DFT results

With HSE06+D3, we obtain for zero-dimensional perovskite Cs4PbBr6 (R-3c) a theoretical min. direct gap of 4.72 eV. In experiments on Cs4PbBr6 (R-3c), the optical gap is 3.9 eV (Pb2+ A-band transition energy).